[HLE17] BeO (Pm-3n), N substituting for O, 1 in 24: theoretical largest energy gap near the Fermi level = 4.069 eV, theoretical gap between the highest occupied and lowest unoccupied levels = 2.213 eV; vs lab value: undoped BeO (wurtzite, P63mc): band gap = 10.59 eV
[HSE] ordered Cd0.875Hg0.125S0.5Se0.5 (P1), neutral V_Cd (site 3 of 7), 32-atom host supercell (remark: doubtful: the run may have ended in a false, metastable or unconverged electronic or spin state): theoretical largest energy gap near the Fermi level = 1.535 eV, theoretical gap between the highest occupied and lowest unoccupied levels = 0.000 eV
[mBEEF] paraguanajuatite (bismuth selenide), C_Se (3-fold site), C doping level: 4.76% (remark: doubtful: the moment doesn't fit the electron count, so bands are partly filled on this k-mesh): theoretical largest energy gap near the Fermi level = 0.433 eV, theoretical gap between the highest occupied and lowest unoccupied levels = 0.000 eV; vs lab value: undoped Bi2Se3 (tetradymite, R-3m): band gap = 0.27 eV (298 K)
[HISS] In3N2P (Cc), neutral O_i, 36-atom host supercell: theoretical largest energy gap near the Fermi level = 0.850 eV, theoretical gap between the highest occupied and lowest unoccupied levels = 0.850 eV
[r2SCAN+D3(BJ)-ATM] ordered In0.75Ga0.25P0.75As0.25 (Amm2), Zn_Ga, site fraction 1/4: theoretical largest energy gap near the Fermi level = 0.987 eV, theoretical gap between the highest occupied and lowest unoccupied levels = 0.000 eV
[DSH] CsKSeF6 (P312), neutral K_i, 27-atom host supercell: theoretical largest energy gap near the Fermi level = 4.902 eV, theoretical gap between the highest occupied and lowest unoccupied levels = 0.000 eV, net spin magnetic moment per cell = 1 μ_B, largest atomic spin magnetic moment = 0.202 μ_B
[r²SCAN] ordered In0.75Al0.25P0.5As0.5 (Amm2), Ga_In (site 2 of 2), site fraction 1/12: theoretical largest energy gap near the Fermi level = 1.057 eV, theoretical gap between the highest occupied and lowest unoccupied levels = 1.057 eV
[GGA-PBEsol] Zr2TiGeO8 (P1), neutral O vacancy (site 4 of 4), 36-atom cell: theoretical largest energy gap near the Fermi level = 2.466 eV, theoretical gap between the highest occupied and lowest unoccupied levels = 0.465 eV
[HSE] ZrGeO4 (I41/amd), P substituting for O, 1 in 24: theoretical largest energy gap near the Fermi level = 1.852 eV, theoretical gap between the highest occupied and lowest unoccupied levels = 1.807 eV, net spin magnetic moment per cell = 1 μ_B, largest atomic spin magnetic moment = 0.392 μ_B
[B3LYP] TlCr5S8 (C2/m), neutral S vacancy (site 1 of 4), 28-atom cell (remark: not the ground state; doubtful: the k-mesh, or the interpolation on it, may be too coarse): theoretical largest energy gap near the Fermi level = 0.632 eV, theoretical gap between the highest occupied and lowest unoccupied levels = 0.595 eV
[r²SCAN] ordered W0.8Mo0.2S1.2Te0.8, P_S (site 2 of 6) in a sheet, site fraction 1/18: theoretical largest energy gap near the Fermi level = 1.121 eV, theoretical gap between the highest occupied and lowest unoccupied levels = 0.229 eV
[PBE0] Ba2SrTeO6 (R-3): theoretical largest energy gap near the Fermi level = 6.014 eV, theoretical gap between the highest occupied and lowest unoccupied levels = 6.014 eV
[BLYP] Cs2Ni3S4 (P63/mmc): theoretical largest energy gap near the Fermi level = 0.837 eV, theoretical gap between the highest occupied and lowest unoccupied levels = 0.837 eV
[HSE] LiLa2FeO6 (R-3), vanadium-on-Li substitution, site fraction 1/4 (remark: not the ground state; doubtful): theoretical largest energy gap near the Fermi level = 2.320 eV, theoretical gap between the highest occupied and lowest unoccupied levels = 2.320 eV, net spin magnetic moment per cell = 10 μ_B, largest atomic spin magnetic moment = 3.458 μ_B
[HSE] CdBiS2Cl (C2/m), neutral Cl interstitial, 30-atom cell: theoretical largest energy gap near the Fermi level = 1.851 eV, theoretical gap between the highest occupied and lowest unoccupied levels = 0.000 eV
[HSE] ordered Sr0.5Ca0.5SO4 (P-3m1), F_O (1-fold site), site fraction 1/24 (remark: doubtful): theoretical largest energy gap near the Fermi level = 2.859 eV
[HSEsol] FeCl3 (ferric chloride) (P1), Se_Cl (site 3 of 6), site fraction 1/24: theoretical largest energy gap near the Fermi level = 1.898 eV, theoretical gap between the highest occupied and lowest unoccupied levels = 1.898 eV, net spin magnetic moment per cell = 1 μ_B, largest atomic spin magnetic moment = 3.938 μ_B
[HISS] pyrite-type palladium pernitride, neutral V_Pd, 48-atom host supercell (remark: doubtful: the k-points may have missed a band edge, or a crossing of bands): theoretical largest energy gap near the Fermi level = 0.516 eV, theoretical gap between the highest occupied and lowest unoccupied levels = 0.516 eV
[HSE] MgCoCrS4 (Imma), Bi_S (next to 2 Co, 1 Cr and 1 Mg), site fraction 1/16: theoretical largest energy gap near the Fermi level = 0.791 eV, theoretical gap between the highest occupied and lowest unoccupied levels = 0.791 eV, net spin magnetic moment per cell = 13 μ_B, largest atomic spin magnetic moment = 3.135 μ_B
[HSE] Pb4SnTe5 (Immm), neutral V_Pb (site 1 of 2), 30-atom host supercell: theoretical largest energy gap near the Fermi level = 0.876 eV, theoretical gap between the highest occupied and lowest unoccupied levels = 0.000 eV; vs lab value: Pb0.8Sn0.2Te (alloy, Fm-3m): band gap = 0.21 eV (300 K, p-type, near-surface region, from extrapolation of capacitance curve, electrolyte capacitance-voltage)
[DD-RSH-CAM] RbPbSbCl6 (P312), neutral Pb-on-Cl antisite, 27-atom cell (remark: doubtful): theoretical largest energy gap near the Fermi level = 2.829 eV
[DD-PBE0] spinel Sc2ZnO4: theoretical largest energy gap near the Fermi level = 5.470 eV, theoretical gap between the highest occupied and lowest unoccupied levels = 5.470 eV
[HSE] Rb2CdSe2O6 (R-3m), Bi_Se, site fraction 1/6: theoretical largest energy gap near the Fermi level = 3.405 eV, theoretical gap between the highest occupied and lowest unoccupied levels = 1.592 eV, net spin magnetic moment per cell = 1 μ_B, largest atomic spin magnetic moment = 0.243 μ_B; vs lab value: undoped Rb2CdSe2O6 (R-3m): band gap = 4.75 eV (powder, UV-vis diffuse reflectance)
[DD-r2SCANH] SrWO4 (strontium tungstate) (C2/c), Bi_W, site fraction 1/4: theoretical largest energy gap near the Fermi level = 2.942 eV, theoretical gap between the highest occupied and lowest unoccupied levels = 0.200 eV, net spin magnetic moment per cell = 1 μ_B, largest atomic spin magnetic moment = 0.419 μ_B
[evGW0@r2SCAN] rhombohedral perovskite lanthanum gallate, Be_Ga, site fraction 1/6: theoretical largest energy gap near the Fermi level = 3.660 eV, theoretical gap between the highest occupied and lowest unoccupied levels = 1.915 eV; vs lab value: undoped LaGaO3 (orthorhombic perovskite, Pnma): band gap = 4.4 eV
[CAM-B3LYP] ordered Hg0.375Zn0.625S0.875Se0.125 (P3m1), neutral V_Zn (site 5 of 5), 48-atom host supercell (remark: doubtful: the run may have ended in a false, metastable or unconverged electronic or spin state): theoretical largest energy gap near the Fermi level = 2.085 eV, theoretical gap between the highest occupied and lowest unoccupied levels = 0.000 eV, net spin magnetic moment per cell = 0.000 μ_B, largest atomic spin magnetic moment = 0.122 μ_B
[HISS] LiAlTe2 (I-42d): theoretical largest energy gap near the Fermi level = 3.354 eV, theoretical gap between the highest occupied and lowest unoccupied levels = 3.354 eV
[r²SCAN] SrBiFeTiO6 (R3), N_O (next to 1 Fe and 1 Ti), site fraction 1/24 (remark: not the ground state): theoretical largest energy gap near the Fermi level = 0.627 eV, theoretical gap between the highest occupied and lowest unoccupied levels = 0.627 eV
[HSE] Mg2AgGaSe4 (I-42m), Au substituting for Ag, 1 in 8: theoretical largest energy gap near the Fermi level = 2.299 eV, theoretical gap between the highest occupied and lowest unoccupied levels = 2.299 eV
[HSE] In2GaBAs4 (Pmm2), neutral O_i, 32-atom host supercell: theoretical largest energy gap near the Fermi level = 0.948 eV, theoretical gap between the highest occupied and lowest unoccupied levels = 0.948 eV
[HSE] CsCuBi2S4 (P21/m), Se_S (next to 4 Bi), site fraction 1/16 (remark: doubtful: the cells may differ in a second way, such as a distortion that only some of them made, so their differences needn't come from the stated change): theoretical largest energy gap near the Fermi level = 1.177 eV, theoretical gap between the highest occupied and lowest unoccupied levels = 1.177 eV
[SCAN+rVV10] CsRb2MgBr5 (Immm), neutral Rb_Cs, 36-atom host supercell: theoretical largest energy gap near the Fermi level = 4.280 eV, theoretical gap between the highest occupied and lowest unoccupied levels = 4.280 eV